Calculated properties

Q: What does r2SCAN+SOC give for Gd3AlO (P-4m2)?
A: The calculated Eg is 0.00 eV.

Q: What does GGA-PBEsol give for ordered Cd0.5Zn0.5O (#156) (under uniaxial strain of -1% in the [1-100] direction)?
A: The mean atomic volume is 13.9 Å3/atom.

Task: estimate the RPA@r2SCAN result for PoPBr (#156).
Answer: formation energy from the elements -0.09 eV atom⁻¹

Q: What does AM05 give for Pt4NiAg (#123) (FM ordering) (remark: doubtful: it includes the strain energy of another functional's geometry)?
A: The formation energy from the elements is -0.01 eV atom⁻¹.

Q: What does HSE06 give for CoC4N2H4Br2 (Cmmm) (remark: doubtful)?
A: The harmonic average of the effective mass of holes over crystal directions is 0.957 m₀.

Task: estimate the r2SCAN+rVV10 result for Ag4Au5Mn (P2/m) (remark: not the ground state).
Answer: magnetization M 0.44 μB per atom

Task: estimate the r²SCAN result for ordered Hg0.5Mg0.5S (#160).
Answer: mean atomic volume 24.3 Å3/atom

Q: What does HSE06 give for InPbGaF6 (#149) (in the unit cell of InCdGaF6)?
A: The calculated Eg is 3.96 eV.

Task: estimate the r²SCAN result for Ti4VAl3 (#139) (in the unit cell of Ti4VGa3).
Answer: shear modulus (VRH average) 59.95 GPa, Hill Young's modulus EH 158.0 GPa, C11 263.2 GPa, C12 37.84 GPa, C13 131.9 GPa and C33 167.6 GPa

Q: What does GGA-PBEsol give for MnNiSn4 (#123) (remark: not the ground state)?
A: The calculated Eg is 0.00 eV.

Task: estimate the GAM result for ordered SrAuP0.5As0.5 (#187) (under uniaxial strain of +2.4% in the [11-20] direction).
Answer: strain energy Es 3.758 meV per atom and tension-positive uniaxial stress 2.075 GPa

Q: What does r2SCAN+D3(BJ) give for C4H10F4GeS2 (#14) (under 1.5 GPa) (remark: doubtful: two programs disagree under rVV10)?
A: The unit-cell parameter b is 10.99 Å and the ΔV/V is -6.907 %.
As measured, C4H10F4GeS2 (P21/c) has a = 7.115, b = 11.182 Å (single crystal, 120 K, single-crystal X-ray diffraction, on the paper's own axes).

Task: estimate the r²SCAN result for Ba2CuO3 (#71) (under uniaxial strain of +2.4% in the [010] direction).
Answer: mean atomic volume 17.2 Å3/atom

Task: estimate the GGA-PBEsol result for AuPd2SnBi (P3m1) (remark: without LO-TO splitting).
Answer: maximum zone-center phonon frequency (no LO-TO splitting) 183 cm-1

Task: estimate the PET-OMat-S (machine-learned potential) result for NdAuIn3 (#107).
Answer: formation energy from the elements -0.44 eV atom⁻¹

Q: What does r²SCAN give for Ni6Pd2Sn3Sb (#25)?
A: The calculated Eg is 0.00 eV.

Task: estimate the GGA-PBEsol result for InGa2BP4 (#1).
Answer: mean atomic volume 19.0 Å3/atom

Task: estimate the GGA-PBEsol result for NbSe (P4/nmm).
Answer: mean atomic volume 17.6 Å3/atom

Task: estimate the r²SCAN result for Rb3SbBr6 (#225) (under 3 GPa).
Answer: a 11.42 Å, calculated density 3.822 g/cm³, mean nearest-neighbour distance 3.009 Å, minimum distance from Br to its nearest neighbors 2.717 Å, longest center-to-vertex distance in the Br coordination polyhedron 2.717 Å and ΔV/V -13.29 %

Q: What does HISS give for ordered LaHg3Si0.5Ge0.5 (#38)?
A: The DOS near EF (about ±0.2 eV) is 0.212 states/eV per atom.

Q: What does GGA-PBEsol give for WO3 (#113) (biaxially strained by +1.5% in the (110) plane)?
A: The mean atomic volume is 14.2 Å3/atom.
Measurements on unstrained WO3 (P21/c) find a volume of 13.24 Å³/atom (diffraction).

Q: What does GGA-PBEsol give for CdMg3O4 (Pmm2)?
A: The incompressibility is 116 GPa.

Q: What does PET-MAD-S 1.6+D3(BJ) (machine-learned potential) give for CaAgTeBr (#166)?
A: The formation energy from the elements is -1.44 eV atom⁻¹.

Q: What does r2SCAN+D3(BJ) give for In4Ga2Te3Se3 (#156)?
A: The formation energy from the elements is -0.53 eV atom⁻¹.